{"compound": "SrCO3", "space_group": "No. 160", "system": "uniaxial strain ε = -1% along [1-100]", "measured": "unstrained SrCO3 (phase not stated): static permittivity = 8.85 (291 K, at 0.2 MHz)", "method": "GGA-PBEsol", "static dielectric constant": 8}
{"compound": "SrMgAlNbO6", "space_group": "No. 216", "method": "mBJ", "remark": "doubtful", "hole mass (harmonic mean over directions) [m_e]": 1.323}
{"compound": "Y2Sc2InN5", "space_group": "No. 160", "method": "HISS", "calculated smallest direct gap [eV]": 2.814}
{"compound": "Sr2GeO4", "space_group": "No. 139", "method": "rigid-ion Morse (force field)", "volume [Å³/atom]": 13}
{"compound": "ZrSn", "space_group": "No. 63", "method": "r²SCAN", "remark": "doubtful", "mean Fermi velocity [10⁵ m/s]": 3.722}
{"compound": "In2Ga2As3Sb", "space_group": "No. 156", "system": "(0001) in-plane biaxial strain of -1%", "method": "PET-OMat-S (machine-learned potential)", "volume [Å³/atom]": 28}
{"compound": "KNa2Sc3Se6", "space_group": "No. 8", "method": "r²SCAN+D3(BJ)", "remark": "doubtful: it includes the strain energy of another functional's geometry", "energy of mixing from KScSe2 and NaScSe2 in the R3m structure [meV/atom]": 13.42}
{"compound": "Nb2H", "space_group": "No. 12", "method": "r²SCAN", "calculated band gap [eV]": 0.0}
{"compound": "SiGe", "space_group": "No. 69", "measured": "Si0.5Ge0.5 (diamond-type random alloy, Fd-3m): highest zone-centre phonon = 490 cm⁻¹ (film, 300 K, Raman scattering)", "method": "GGA-PBEsol", "remark": "without LO-TO splitting", "highest zone-center phonon frequency [cm-1]": 482}
{"compound": "Hf2NbIrO8", "space_group": "No. 35", "method": "PET-MAD-S 1.6 (machine-learned potential)", "volume [Å³/atom]": 12}
{"compound": "Nb3TiMo4", "space_group": "No. 123", "method": "r²SCAN", "lowest optical phonon at the zone centre (negative if imaginary) [cm⁻¹]": 52.40}
{"compound": "ScV2Al4", "space_group": "No. 139", "method": "GGA-PBEsol", "remark": "without LO-TO splitting", "highest zone-center phonon frequency [cm-1]": 398}
{"compound": "Ta2W2Ru", "space_group": "No. 12", "method": "MS-B86bl", "density of states within about 0.2 eV of the Fermi level [states/eV per atom]": 0.705}
{"compound": "CaSr4", "space_group": "No. 166", "method": "GGA-PBEsol", "resistivity times mean free path, ρλ (in the basal plane) [10⁻¹⁶ Ω m²]": 36.54, "resistivity times mean free path, ρλ (along c) [10⁻¹⁶ Ω m²]": 29.29, "Poisson's ratio (Hill average)": 0.279, "longitudinal speed of sound in a polycrystal [km/s]": 2.919, "transverse speed of sound in a polycrystal [km/s]": 1.617, "elastic Debye temperature [K]": 146.9}
{"compound": "TiSiO4", "space_group": "I-4m2", "method": "GGA-PBEsol", "remark": "doubtful", "hole mass (harmonic mean over directions) [m_e]": 4.005}
{"compound": "AuMgBi", "space_group": "No. 166", "method": "AM05", "density of states within about 0.2 eV of the Fermi level [states/eV per atom]": 0.417}
{"compound": "Rb2P2SO5", "space_group": "No. 44", "method": "GGA-PBEsol", "mean electron effective mass [m_e]": 0.59}
{"compound": "Ag2CdSnSTe3", "space_group": "Cm", "method": "HSE", "volume [Å³/atom]": 31}
{"compound": "InGaAlBSb4", "space_group": "No. 82", "method": "r²SCAN", "hole mass (harmonic mean over directions) [m_e]": 0.113}
{"compound": "InScB2P4", "space_group": "No. 121", "method": "rVV10", "remark": "doubtful: it includes the strain energy of another functional's geometry", "formation energy [eV/atom]": -0.2}
{"compound": "SnGeSi6", "space_group": "No. 25", "system": "pressurized to 1 GPa", "method": "HSE", "calculated band gap [eV]": 0.8}
{"compound": "AlIn3AsSb3", "space_group": "No. 25", "method": "GGA-PBEsol", "remark": "without LO-TO splitting", "highest zone-center phonon frequency [cm-1]": 308}
{"compound": "BaCaOSe", "space_group": "No. 186", "system": "with the lattice vectors of BaCaOS", "method": "r²SCAN", "mean distance to the nearest neighbour [Å]": 2.402, "mean distance from the Se site to its 3 nearest neighbours [Å]": 2.767}
{"compound": "Al7PSb6", "space_group": "No. 119", "method": "r²SCAN", "mean electron effective mass [m_e]": 0.28}